First-principles data

Na3TaSeTe3 (R3m) by DFT-PBEsol => shear modulus (Hill average) 5.56 GPa, Young's modulus (Hill average) 15.22 GPa, elastic constant C11 26.27 GPa, elastic constant C12 15.58 GPa, elastic constant C13 14.31 GPa
potassium uranium fluoride KUF6 (R-3) by hybrid DFT (HSE06) (remark: doubtful) => shear modulus (Hill average) 4.45 GPa, Young's modulus (Hill average) 11.59 GPa, elastic constant C11 24.39 GPa, elastic constant C12 13.60 GPa, elastic constant C13 3.34 GPa, elastic constant C33 10.84 GPa
InSb (indium(III) antimonide) (P6_3/mmc), at the lattice parameters of InAs by SevenNet-l3i5 (machine-learned potential) => shear modulus (Hill average) 8.43 GPa, Young's modulus (Hill average) 24.68 GPa, elastic constant C11 115.0 GPa, elastic constant C12 113.6 GPa, elastic constant C13 123.7 GPa, elastic constant C33 154.4 GPa [observed: unstrained InSb (F-43m): shear modulus = 23 GPa (isotropic average); unstrained InSb (zincblende, F-43m): Young's modulus = 61.9 GPa (isotropic polycrystal average)]
FeNiPt6 (I4/mmm) by SevenNet-0 (machine-learned potential) => shear modulus (Hill average) 59.63 GPa, Young's modulus (Hill average) 158.7 GPa, elastic constant C11 215.1 GPa, elastic constant C12 138.9 GPa, elastic constant C13 133.4 GPa, elastic constant C33 174.9 GPa
Ba2BiAsO6 (Fm-3m) by MACE-MPA-0 (machine-learned potential) => shear modulus (Hill average) 58.37 GPa, Young's modulus (Hill average) 151.9 GPa, Poisson's ratio (Hill average) 0.301, longitudinal speed of sound in a polycrystal 5.336 km/s, transverse speed of sound in a polycrystal 2.845 km/s, elastic Debye temperature 383.1 K
Ti4AuAsP2 (P-6m2) by MACE-MPA-0 (machine-learned potential) => shear modulus (Hill average) 49.77 GPa, Young's modulus (Hill average) 129.2 GPa, elastic constant C11 145.2 GPa, elastic constant C12 66.67 GPa, elastic constant C13 93.49 GPa, elastic constant C33 185.9 GPa
nickel silicide Ni8Si (I4/mmm) by MACE-MPA-0 (machine-learned potential) => shear modulus (Hill average) 83.73 GPa, Young's modulus (Hill average) 221.5 GPa, elastic constant C11 343.9 GPa, elastic constant C12 101.7 GPa, elastic constant C13 177.2 GPa, elastic constant C33 275.8 GPa
barium niobium arsenide BaNbAs2 (P6_3/mmc) by SevenNet-l3i5 (machine-learned potential) => shear modulus (Hill average) 24.52 GPa, Young's modulus (Hill average) 65.09 GPa, elastic constant C11 77.24 GPa, elastic constant C12 43.52 GPa, elastic constant C13 59.79 GPa, elastic constant C33 106.8 GPa
CaMgCu2Sb2 (P-3m1) by MACE-MPA-0 (machine-learned potential) => shear modulus (Hill average) 21.01 GPa, Young's modulus (Hill average) 55.85 GPa, elastic constant C11 113.8 GPa, elastic constant C12 53.17 GPa, elastic constant C13 30.37 GPa, elastic constant C33 64.20 GPa
rubidium magnesium iridium chloride RbMgIrCl6 (P312) by DFT-PBEsol => shear modulus (Hill average) 9.05 GPa, Young's modulus (Hill average) 23.63 GPa, elastic constant C11 41.16 GPa, elastic constant C12 16.38 GPa, elastic constant C13 12.79 GPa
cubic dimagnesium germanide, at the lattice parameters of Mg2Si by DFT-PBEsol => shear modulus (Hill average) 44.75 GPa, Young's modulus (Hill average) 106.1 GPa, elastic constant C11 117.4 GPa, elastic constant C12 25.75 GPa, elastic constant C44 44.04 GPa, Poisson's ratio (Hill average) 0.186 [observed: unstrained Mg2Ge (Fm-3m): shear modulus = 46.9 GPa (single crystal, isotropic average of measured single-crystal elastic constants), C11 = 118 GPa (single crystal, 298 K, adiabatic), C12 = 23 GPa (sound velocities), C44 = 47 GPa (single crystal, 298 K, adiabatic)]
Ga2Si2Se7 (C2/m) by DFT-PBEsol => shear modulus (Hill average) 16.29 GPa, Young's modulus (Hill average) 43.35 GPa, Poisson's ratio (Hill average) 0.331, longitudinal speed of sound in a polycrystal 3.768 km/s, transverse speed of sound in a polycrystal 1.895 km/s, elastic Debye temperature 216.6 K
Cd3Be5Se4Te4 (R3m) by PET-OMat-S (machine-learned potential) => shear modulus (Hill average) 23.97 GPa, Young's modulus (Hill average) 61.74 GPa, elastic constant C11 72.97 GPa, elastic constant C12 27.93 GPa, elastic constant C13 31.87 GPa, elastic constant C33 118.8 GPa
ZnAl2SnN4 (I-42m) by PET-MAD-S 1.6 (machine-learned potential) => shear modulus (Hill average) 99.93 GPa, Young's modulus (Hill average) 252.2 GPa, elastic constant C11 247.2 GPa, elastic constant C12 138.5 GPa, elastic constant C13 139.6 GPa, elastic constant C33 261.1 GPa
ordered Sn0.375Ge0.3125Si0.3125 (P3m1) by GFN1-xTB (tight binding) => shear modulus (Hill average) 22.59 GPa, Young's modulus (Hill average) 60.41 GPa, elastic constant C11 88.53 GPa, elastic constant C12 49.50 GPa, elastic constant C13 40.88 GPa, elastic constant C33 119.3 GPa
Ga6NP4As (P3m1) by DFT-PBEsol => shear modulus (Hill average) 47.12 GPa, Young's modulus (Hill average) 119.8 GPa, elastic constant C11 149.8 GPa, elastic constant C12 61.25 GPa, elastic constant C13 44.44 GPa, elastic constant C33 184.8 GPa
ordered Si0.5Ge0.5 (I-4), at the lattice parameters of SiSn by DFT (r2SCAN) => shear modulus (Hill average) 42.47 GPa, Young's modulus (Hill average) 77.59 GPa, elastic constant C11 76.09 GPa, elastic constant C12 -5.65 GPa, elastic constant C13 -3.84 GPa, elastic constant C33 72.96 GPa
ordered V2Al0.5Ga0.5 (Cmmm) by PET-OMat-S (machine-learned potential) => shear modulus (Hill average) 72.59 GPa, Young's modulus (Hill average) 187.9 GPa, Poisson's ratio (Hill average) 0.294, longitudinal speed of sound in a polycrystal 6.509 km/s, transverse speed of sound in a polycrystal 3.513 km/s, elastic Debye temperature 482.8 K
GaSeO (P1) by DFT (r2SCAN) (remark: doubtful: the k-mesh, or the interpolation on it, may be too coarse) => shear modulus (Hill average) 24.63 GPa, Young's modulus (Hill average) 65.81 GPa
BaZrO3 (BZO) (R-3) by DFT-PBEsol => shear modulus (Hill average) 41.64 GPa, Young's modulus (Hill average) 110.5 GPa, elastic constant C11 202.1 GPa, elastic constant C12 107.6 GPa, elastic constant C13 61.11 GPa, elastic constant C33 132.8 GPa [observed: BaZrO3 (Pm-3m): shear modulus = 103 GPa, Young's modulus = 240.5 GPa (polycrystal, 96% dense, 298 K)]
ordered Mg0.75Cd0.25O (Cmmm) by DFT-PBEsol => shear modulus (Hill average) 91.15 GPa, Young's modulus (Hill average) 228.0 GPa, highest zone-centre vibration of the computed cell 563.7 cm⁻¹, Poisson's ratio (Hill average) 0.251, longitudinal speed of sound in a polycrystal 7.404 km/s, transverse speed of sound in a polycrystal 4.272 km/s
NbMo (Pm-3m) by PET-OMat-S (machine-learned potential) => shear modulus (Hill average) 55.77 GPa, Young's modulus (Hill average) 153.8 GPa, elastic constant C11 335.4 GPa, elastic constant C12 148.9 GPa, elastic constant C44 39.01 GPa, Poisson's ratio (Hill average) 0.379
copper silver gallium selenide CuAgGa2Se4 (P1) by PET-OMAD-S (machine-learned potential) => shear modulus (Hill average) 18.91 GPa, Young's modulus (Hill average) 51.27 GPa, highest zone-centre vibration of the computed cell 279.9 cm⁻¹, energy relative to the I-4 order 45.98 meV/atom, Poisson's ratio (Hill average) 0.356, longitudinal speed of sound in a polycrystal 3.872 km/s
AgCd5 intermetallic (I4/mcm) by PET-MAD-S 1.6 (machine-learned potential) (remark: doubtful: the cell is unstable against strain in DFT) => shear modulus (Hill average) 9.71 GPa, Young's modulus (Hill average) 27.56 GPa, elastic constant C11 61.34 GPa, elastic constant C12 58.21 GPa, elastic constant C13 43.23 GPa, elastic constant C33 111.0 GPa